Computed values

Compound  Symmetry  Case  Functional  Remark  Volume [Å³ per atom]  experiment
Nb₄Au intermetallic  I4/m, No. 87  -  SOGGA11  -  17.7  -
L12 InNi₃  -  -  r2SCAN+rVV10  -  12.5  -
SnS (tin monosulfide)  Cmc2₁, No. 36  biaxially strained by -4.5% in the (001) plane  rev-vdW-DF2  -  23.8  unstrained SnS (Pnma): volume 24.54 Å³/atom (diffraction)
calcium silver indium silicide CaAgInSi₂  I-4m2, No. 119  -  HSE06 hybrid DFT  -  21.0  -
Cd4SeTe3  Pm  -  DFT (PBEsol)  -  32.6  -
sodium lithium oxide Na₅LiO₆  R32, No. 155  -  HSE06 hybrid DFT  -  12.2  -
scandium cobalt aluminum silicide Sc₃CoAl₃Si₂  P-62m, No. 189  -  HSE06 hybrid DFT  -  16.4  -
Al₂GeN₄Zn  I-4, No. 82  -  HSE06 hybrid DFT  -  10.8  -
NaH (sodium hydride)  R3m, No. 160  -  MS1  -  13.9  NaH (Fm-3m): volume 14.53 Å³/atom (diffraction)
chromium silver telluride CrAgTe₄  P2/m, No. 10  -  PET-OMat-S (machine-learned potential)  not the ground state  28.5  -
magnesium cadmium mercury telluride MgCd₂HgTe₄  P3m1, No. 156  -  r2SCAN-L  -  35.2  -
mercury hafnium nitride HgHfN₂  R-3m, No. 166  -  DFT (PBEsol)  -  14.7  -
ordered Sn₀.₈₇₅Ge₀.₁₂₅  Cm, No. 8  under an applied pressure of 4 GPa  r2SCAN meta-GGA  -  31.3  -
AlN₃PSb₃  P3m1, No. 156  -  DFT (PBEsol)  -  18.6  -
BaSr2Sb2  P-3m1  -  revPBE0  -  43.8  -
BaCaPd intermetallic  P2₁/m, No. 11  -  DFT (PBEsol)  -  35.5  -